formula & space group & method & remark & result & lab value \\
\hline
WMoO5 & I4mm, tetragonal & HSE & - & formation energy -1.76 eV/atom & - \\
In2Au & Fm-3m, cubic & GGA-PBEsol & - & lowest optical phonon at the zone centre (negative if imaginary) 117.9 cm⁻¹; electron-phonon coupling constant λ 0.389; electrons' mean free path at 300 K 15.62 nm & - \\
TlIr5 & Cmmm, orthorhombic & HISS & - & computed band gap 0.00 eV & - \\
Au2RhSc & I4/mmm, tetragonal & GGA-PBEsol & - & bulk modulus 173 GPa & - \\
PbH2CdO2Cl2 & P3m1, trigonal & mBEEF & - & formation energy -1.21 eV/atom & - \\
SrO2 & Immm, orthorhombic & MACE-MPA-0 (machine-learned potential) & without LO-TO splitting & highest zone-center phonon 849 cm-1 & SrO2 (I4/mmm): highest zone-centre phonon 865 cm⁻¹ (powder, Raman) \\
OsLuH6 & R-3m, rhombohedral & HSE & - & magnetic moment 0.12 μB/atom & - \\
GeCu2O4 & Fddd, orthorhombic & HSE & - & volume 10.9 Å³/atom & - \\
SrAl2 & P4/nmm & SevenNet-0 (machine-learned potential) & - & volume 26.7 Å³/atom & - \\
RbNaTeSe & P3m1, trigonal & PET-OMAD-S (machine-learned potential) & without LO-TO splitting & highest zone-center phonon 131 cm-1 & - \\
Pt2IrNb3 & P4/mmm, tetragonal & PET-OMat-S (machine-learned potential) & - & elastic constant C44 134.4 GPa; Poisson's ratio (Hill average) 0.296; longitudinal speed of sound in a polycrystal 5.042 km/s; transverse speed of sound in a polycrystal 2.713 km/s; elastic Debye temperature 354.9 K & - \\
Ru2Mn2YLaP4 & C222, orthorhombic & HISS & - & density of states within about 0.4 eV of the Fermi level 0.288 states/eV per atom; shear modulus (Hill average) 105.5 GPa; Young's modulus (Hill average) 252.1 GPa; highest zone-centre vibration of the computed cell 482.5 cm⁻¹; energy of mixing from LaMnRuP2 and YMnRuP2 in the I-4m2 structure 17.66 meV/atom; Poisson's ratio (Hill average) 0.195 & - \\